DFT results

YScPd in No. 189 by DFT (r2SCAN) => lattice constant a 7.079 Å, lattice constant c 4.780 Å, density 5.770 g/cm³, mean distance to the nearest neighbour 2.756 Å, shortest distance between two atoms 2.655 Å
In3Ga4AsSb6 in Cm by DFT (r2SCAN) => lattice constant a 7.663 Å, lattice constant b 4.424 Å, lattice constant c 25.48 Å
MgIrGe in No. 129 by DFT (r2SCAN) => lattice constant a 4.102 Å, lattice constant c 6.112 Å, density 9.338 g/cm³, mean distance to the nearest neighbour 2.598 Å, shortest distance between two atoms 2.530 Å
CdHg3ZnSe5 in No. 44 by DFT (r2SCAN) => lattice constant a 4.273 Å, lattice constant b 4.273 Å, lattice constant c 30.58 Å
chalcostibite CuSbS2, vanadium-for-Cu substitution, substituted fraction x = 1/8 by DFT (r2SCAN) => lattice constant a 6.157 Å, lattice constant b 3.792 Å, lattice constant c 14.43 Å, mean distance from the doped site to its 4 nearest neighbours 2.349 Å, change in volume per atom 0.244 %
InAlPAs in No. 24, Ge-for-Al substitution (Ge_Al), substituted fraction x = 1/8 by DFT (r2SCAN) => lattice constant a 5.818 Å, lattice constant b 5.819 Å, lattice constant c 11.51 Å, mean distance from the doped site to its 4 nearest neighbours 2.469 Å, change in volume per atom 0.854 %
LaPd2Al4Si in No. 129, Au-for-Pd substitution (Au_Pd) (5-fold site), substituted fraction x = 1/8 by DFT (r2SCAN) => lattice constant a 6.000 Å, lattice constant c 8.265 Å, mean distance from the doped site to its 5 nearest neighbours 2.579 Å, change in volume per atom 0.490 %
Ba3FeN3 in No. 176, S-for-N substitution (S_N), substituted fraction x = 1/12 by DFT (PBEsol) => lattice constant a 8.017 Å, lattice constant c 5.587 Å, mean distance from the doped site to its nearest neighbour 2.134 Å, change in volume per atom 3.627 %
Sc2In2GaN5 in No. 160, C-for-N substitution (C_N) (next to 6 Sc), with 20% carbon by DFT (r2SCAN) => lattice constant a 3.208 Å, lattice constant c 39.76 Å, mean distance from the doped site to its 6 nearest neighbours 2.340 Å, change in volume per atom 2.419 %
Nb2Cu3Si in No. 194 by DFT (r2SCAN) => lattice constant a 4.887 Å, lattice constant c 7.847 Å
2H-TaSe2 in No. 194, Sn-for-Se substitution (Sn_Se), substituted fraction x = 1/16 by r²SCAN+D3(BJ) => lattice constant a 3.416 Å, lattice constant c 12.89 Å, mean distance from the doped site to its 3 nearest neighbours 2.966 Å, change in volume per atom -2.329 %
AsTe in P-3m1, S substituting for As (site 1 of 3), 1 in 24 by rVV10 => lattice constant a 4.096 Å, lattice constant c 23.51 Å, mean distance from the doped site to its 6 nearest neighbours 3.264 Å, change in volume per atom 0.793 %
Zr2NiAsP in No. 194 by DFT (r2SCAN) => lattice constant a 3.793 Å, lattice constant c 13.43 Å
WCl4 in No. 12 by r²SCAN+D3(BJ) => lattice constant a 11.76 Å, lattice constant b 6.440 Å, lattice constant c 8.099 Å, density 4.687 g/cm³, mean distance to the nearest neighbour 2.348 Å, β of the conventional cell 131.2 °; vs measured: a = 11.782, b = 6.475, c = 8.062 Å (single crystal, single-crystal X-ray diffraction, on the paper's own axes), density 4.624 g/cm³ (298 K)
MgZnHfO4 in Imma by DFT (r2SCAN) => lattice constant a 6.005 Å, lattice constant b 6.265 Å, lattice constant c 8.649 Å
TiMnO4 in No. 119 by DFT (r2SCAN) => lattice constant a 3.739 Å, lattice constant c 9.342 Å
Zr6GeBi2 in No. 189 by DFT (r2SCAN) => lattice constant a 7.683 Å, lattice constant c 3.994 Å, density 8.441 g/cm³, mean distance to the nearest neighbour 2.874 Å, shortest distance between two atoms 2.719 Å
RbMnO4 in No. 62 by hybrid DFT (HSE06) => lattice constant a 9.625 Å, lattice constant b 5.894 Å, lattice constant c 7.759 Å; vs measured: a = 9.541, b = 5.739, c = 7.636 Å (diffraction, on the paper's own axes)
MgBeSi2As4 in No. 82, Sb-for-Si substitution (Sb_Si) (site 2 of 2), substituted fraction x = 1/16 by DFT (r2SCAN) => lattice constant a 5.604 Å, lattice constant c 10.91 Å, mean distance from the doped site to its 4 nearest neighbours 2.689 Å, change in volume per atom 1.302 %
MgLa2Rh3Ge4 in No. 115, K-for-La substitution (K_La), substituted fraction x = 1/8 by DFT (r2SCAN) => lattice constant a 4.317 Å, lattice constant c 10.45 Å, mean distance from the doped site to its 17 nearest neighbours 3.383 Å, change in volume per atom 0.179 %
YPtAs in No. 194 by DFT (r2SCAN) => lattice constant a 4.266 Å, lattice constant c 15.38 Å; vs measured: a = 4.25, c = 15.165 Å (AlB2-derivative)
Rh2Ga2Ge in No. 12 by DFT (r2SCAN) => lattice constant a 7.164 Å, lattice constant b 4.138 Å, lattice constant c 5.242 Å, density 8.931 g/cm³, mean distance to the nearest neighbour 2.516 Å, mean distance from Ga to its 11 nearest neighbours 2.789 Å
Ag8In in No. 139 by DFT (r2SCAN) => lattice constant a 8.752 Å, lattice constant c 4.171 Å, density 10.16 g/cm³, mean distance to the nearest neighbour 2.897 Å, shortest distance between two atoms 2.880 Å
δ′-Ti2N in I41/amd, Ag substituting for Ti, 1 in 20 by DFT (r2SCAN) => lattice constant a 4.148 Å, lattice constant c 8.869 Å, mean distance from the doped site to its 3 nearest neighbours 2.430 Å, change in volume per atom 1.113 %